| formula | symmetry | system | method | remark | formation energy per atom [eV/atom] | observed |
|---|---|---|---|---|---|---|
| Ni3IrGe2Si2 | I4mm | - | PBE | - | -0.34 | - |
| ordered Mg0.5Zn0.5GeO3 | R3 | - | RPBE | doubtful: it includes the strain energy of another functional's geometry | -1.65 | - |
| SmScCo4 | F-43m | - | MACE-MPA-0 (machine-learned potential) | - | -0.19 | - |
| Y2HfZrO7 | Imma | - | SevenNet-l3i5 (machine-learned potential) | - | -3.48 | - |
| GeBiTe2 | P2/m | - | PBE | doubtful: it includes the strain energy of another functional's geometry | 0.00 | - |
| TiTaAl4 | Amm2 | - | PBEsol | - | -0.34 | - |
| B20 RhGe | - | - | PBEsol | - | -0.56 | RhGe (Pnma): formation enthalpy = -113.8 kJ/mol (direct synthesis calorimetry) |
| ordered W0.5Mo0.5Te2 | Pmn2_1 | 2D sheet, 1 layer | PET-OMat-S (machine-learned potential) | doubtful: it includes the strain energy of another functional's geometry | -0.17 | - |
| Au3Li | Pm-3m | - | PW91 | doubtful: it includes the strain energy of another functional's geometry | -0.35 | - |
| half-Heusler YNiBi | F-43m | - | MACE-MPA-0+D3(BJ) (machine-learned potential) | - | -0.72 | - |
| TiSnSe4 | P2/m | - | PET-MAD-S 1.6 (machine-learned potential) | doubtful: it includes the strain energy of another functional's geometry | -0.81 | - |
| ordered BaSe0.5S1.5 | P1 | - | PET-MAD-S 1.6 (machine-learned potential) | - | -1.70 | - |
| Sr3ZrHf2O9 | Cmmm | - | LDA | - | -3.73 | - |
| CoNiAs2 | Pnnm | - | r2SCAN | doubtful: it includes the strain energy of another functional's geometry | -0.23 | - |
| GaAlTe2 | P3m1 | sheet, 1 layer | PBE+D3(BJ) | - | -0.24 | - |
| LaY2TaO7 | Cmcm | - | r2SCAN | - | -3.77 | - |